DFT (PBE) run on strontium calcium titanium oxide (SrCaTi₂O₆), (100) thin film, around 8 angstroms thick, outermost oxygen swapped out for selenium finished: ionization potential = 6.70 eV
PBE0 run on GeSi₂N₄ (Pm, #6) finished: calculated widest gap near the Fermi level = 6.030 eV, calculated gap between filled and empty levels = 6.030 eV
DFT-LDA run on BPS₄ (I4̄, #82), (1 0 0) facet, 10.6 Å thick film finished: ionization potential = 5.31 eV
DFT (PBEsol) run on zinc oxide (ZnO), (101̄0) facet, 8.4 Å thick film finished: ionization potential = 5.85 eV [experiment: ionisation energy 8 eV ((10-10) face)]
DFT (PBEsol) run on palladium nickel silicide (PdNiSi₂) (P2₁, #4) finished: volume = 12.6 Å³ per atom
DFT (PBE) run on tetragonal ZrO₂, (1 0 0) facet, 9.1 Å thick film finished: surface energy = 1.32 J/m² [experiment: ZrO2 (tetragonal, P42/nmc): mean surface energy 0.9 J/m² (powder, nanostructure, surface enthalpy, nanocrystalline, area from XRD crystallite size, oxide melt solution calorimetry)]
DFT (PBEsol) run on rocksalt NaH, (1 1 0) facet, 8.5 Å thick film (remark: doubtful: it includes the strain energy of another functional's geometry) finished: surface energy = 0.50 J/m²
DFT-LDA run on Au-Ag-Sn compound AuAgSn₂ (P3̄m1, #164) finished: lattice constant a = 4.292 Å, lattice constant c = 5.486 Å, density = 10.29 g/cm³, mean distance to the nearest neighbour = 2.775 Å, shortest distance between two atoms = 2.743 Å
DFT-LDA run on Ga2Al3As5 (R3m), (11-20) surface, 4.1 Å film finished: calculated smallest direct gap = 1.933 eV
DFT (PBEsol) run on Ga2Se3 (P6122), (0001) surface, 12.8 Å film finished: ionization potential = 5.81 eV
CHGNet 0.3.0 (machine-learned potential) run on strontium scandium vanadium oxide (Sr₂ScVO₆) (I4/m, #87) finished: volume = 12.6 Å³ per atom
RPBE run on K2MnS2 (Ibam), Br substituting for S, 25% Br finished: net spin moment of the cell = 9 μB, largest spin moment on one atom = 3.668 μB
DFT (PBEsol) run on B27 TiSi, (0 0 1) facet, 10.0 Å thick film (remark: doubtful: it includes the strain energy of another functional's geometry) finished: surface energy = 2.68 J/m²
HSE06 hybrid DFT run on Al₆SbAs₄P (Cm, #8) finished: calculated band gap = 2.15 eV
DFT (PBE) run on calcium beryllium germanide (CaBe₂Ge₂) (P4/nmm, #129), (1 0 0) facet, 8.1 Å thick film finished: surface energy = 0.89 J/m²
PBE+D3(BJ) run on As₂Se₃ (P2₁/c, #14), two-dimensional structure, 1L finished: ionization potential = 5.23 eV